First-principles data

PBEsol gives ZrTiC2 in P4/mmm a bulk modulus B_0 of 243 GPa.
Experimentally, Nb2CAs (P63/mmc) has a bulk modulus of 224 GPa (MAX phase). PBEsol gives Nb2CAs MAX phase a bulk modulus B_0 of 223 GPa.
When BaSnO3 (Pm-3m) is measured, the bulk modulus is 145.8 GPa (polycrystal, 95% dense, ultrasonic pulse-echo). PBE predicts that cubic BaSnO3 has a bulk modulus B_0 of 138 GPa.
PBEsol predicts that GaAlPSb in Pmm2 (uniaxially strained by -2.4% along [010]) has a bulk modulus B_0 of 70 GPa.
PET-OMAD-S (machine-learned potential) predicts that LuRu2Sn in Fm-3m has a bulk modulus B_0 of 162 GPa.
SevenNet-l3i5 (machine-learned potential) gives Mo2CSi in P-6m2 a bulk modulus B_0 of 194 GPa.
PBEsol gives MgZnO2 in P-6m2 (uniaxially strained by -2% along [1-100]) a bulk modulus B_0 of 145 GPa.
LDA predicts that CaLa in P4/mmm has a bulk modulus B_0 of 26 GPa.
PBEsol predicts that RbNa2 in P-3m1 has a bulk modulus B_0 of 5 GPa.
As measured, TiH2 (I4/mmm) has a bulk modulus of 142 GPa (powder, synchrotron X-ray diffraction to 90 GPa). PBE predicts that ε-TiH2 in I4/mmm has a bulk modulus B_0 of 140 GPa.
LDA gives Cd2BeSe3 in I-4m2 a bulk modulus B_0 of 65 GPa.
SevenNet-0 (machine-learned potential) gives PtCuAl in P3m1 a bulk modulus B_0 of 153 GPa.
PBEsol predicts that Ba3ZnCd2 in P-3m1 has a bulk modulus B_0 of 24 GPa.
When BeO (wurtzite, P63mc) at ambient pressure is measured, the bulk modulus is 224 GPa. PBEsol predicts that wurtzite BeO in P63mc (pressurized to 3 GPa) has a bulk modulus B_0 of 228 GPa.
r2SCAN gives LaMgBN in P4/nmm a bulk modulus B_0 of 96 GPa.
PET-OMAD-S (machine-learned potential) gives NbAs2 in C2/m a bulk modulus B_0 of 123 GPa.